{"formula": "AsO2", "sg": "Pnma", "xc": "r2SCAN+rVV10", "V/N [Å^3/atom]": 13.4, "lab value": "volume = 13.63 Å³/atom (diffraction)"}